Simulation summary

| Formula | Space group | Method | Atomic volume [Å³ per atom] | measured |
|---|---|---|---|---|
| BiF5 | I4/m | r²SCAN | 15.0 | volume = 15.26 Å³/atom (diffraction) |
| lead selenite | P2$_1$/m, #11 | r²SCAN | 16.0 | volume = 15.93 Å³/atom (diffraction) |
| Cu$_3$BeScTe$_4$ | P$\bar{4}$3m, #215 | r²SCAN | 23.8 | - |
| 2H β-gallium(II) selenide | - | vdW-DF-cx | 24.6 | volume = 24.13 Å³/atom (diffraction) |
| ZrIrH$_6$ | F$\bar{4}$3m, #216 | r²SCAN | 8.7 | - |
| BiCuHgS3 | Pc | r2SCAN+rVV10 | 22.9 | - |
| calcite lutetium borate | - | HSE06 | 11.4 | volume = 11.31 Å³/atom (diffraction) |
| Sr$_2$PdTl | Amm2, #38 | r²SCAN | 32.0 | - |
| Ba$_4$TiSn$_3$O$_{12}$ | Im$\bar{3}$m, #229 | HSE06 | 13.6 | - |
| Ba$_2$LaInN | Cmcm, #63 | r²SCAN | 33.7 | - |
| orthorhombic CsPbCl3 | Pnma | r2SCAN+rVV10 | 34.6 | CsPbCl3 (Pm-3m): volume = 35.22 Å³/atom (diffraction) |
| Y$_2$TiSiO$_7$ | Pm, #6 | r²SCAN | 13.5 | - |
| NaTiNSe | Pmmn, #59 | r2SCAN+rVV10 | 16.0 | - |
| Rb$_2$Ba$_4$O | C222, #21 | r2SCAN+rVV10 | 64.8 | - |
| CsInSnTe4 | I-4 | r²SCAN | 44.2 | - |
| CsAgF4 | I-4m2 | r²SCAN | 27.4 | - |
| LaAcAl$_2$O$_6$ | P4/mmm, #123 | r²SCAN | 11.2 | - |
| La$_2$MgIr$_3$ | R$\bar{3}$m, #166 | PBE | 19.9 | - |
| Nb$_3$Re$_2$ | P4/mmm, #123 | r²SCAN | 16.6 | - |
| CaCo$_2$O$_4$ | P2/m, #10 | r2SCAN+U | 10.6 | - |
| SrAu$_3$Hg$_2$ | P6/mmm, #191 | r²SCAN | 23.0 | - |
| LiOs$_2$Si | Fm$\bar{3}$m, #225 | r²SCAN | 12.1 | - |
| Li$_5$PdCuSi$_2$ | P3m1, #156 | r²SCAN | 13.8 | - |
| InBO$_2$ | R$\bar{3}$m, #166 | r²SCAN | 18.9 | - |